Simulation summary

CoAgAl2 (P4/mmm) | PET-OMat-S (machine-learned potential) | bulk modulus: 116 GPa
beta′-AgZn (Pm-3m) | GGA-PBEsol | density of states within about 0.2 eV of the Fermi level: 0.243 states/eV per atom | mean Fermi velocity: 14.66 10⁵ m/s | shear modulus (Hill average): 26.92 GPa | Young's modulus (Hill average): 74.88 GPa | elastic constant C11: 121.1 GPa | elastic constant C12: 110.6 GPa [measured: C11 101.9 GPa (ultrasonic pulse-echo data of Matsuo 1980)]
Ga4NPSb2 (I-4) | PET-OMat-S (machine-learned potential) | volume: 22 Å³ per atom
InO7ScSi2 (C2) | PW91 (remark: doubtful: it includes the strain energy of another functional's geometry) | formation energy: -2.7 eV per atom
Ba2O6PbTi (Amm2) | r²SCAN | mean electron effective mass: 0.50 electron masses
ordered Ge0.125Si0.875C (P3m1), +0.75% uniaxial strain along [0001] | GFN1-xTB (tight binding) | volume: 11 Å³ per atom
Zr2N (P42/mnm) | rSCAN | calculated band gap: 0.0 eV
ordered Mg0.25Cd0.25Zn0.5Te (Cm) | SevenNet-0 (machine-learned potential) | volume: 32 Å³ per atom
ZrSnSe2Te2 (P2/m), on the lattice of ZrPtSe2Te2 | rVV10 | calculated band gap: 0.0 eV
GaIn2Sb3 (Imm2) | GGA-PBE | volume: 35 Å³ per atom
F6GeNaRb (P3m1) | SevenNet-l3i5 (machine-learned potential) (remark: without LO-TO splitting) | highest zone-center phonon frequency: 574 cm⁻¹
Al4CuNi (P4/mmm) | GGA-PBEsol | density of states within about 0.2 eV of the Fermi level: 0.337 states/eV per atom
ordered InGa0.5Al0.5O3 (P-6m2), +0.8% uniaxial strain along [0001] | GGA-PBE | mean electron effective mass: 0.22 electron masses
zinc-blende Si0.5Sn0.5 | GW (G₀W₀@LDA) | calculated band gap: 0.9 eV
NiCuZn2 (Pmmm), +2.4% biaxial strain in the (010) plane, other dimensions held | GGA-PBEsol | density of states within about 0.2 eV of the Fermi level: 0.428 states/eV per atom | mean Fermi velocity: 6.493 10⁵ m/s
Y2ScAlN4 (R-3m), +1.5% biaxial strain in the (10-10) plane | DFT-LDA | energy relative to the unstrained cell: 6.231 meV/atom | mean in-plane stress, positive in tension: 5.528 GPa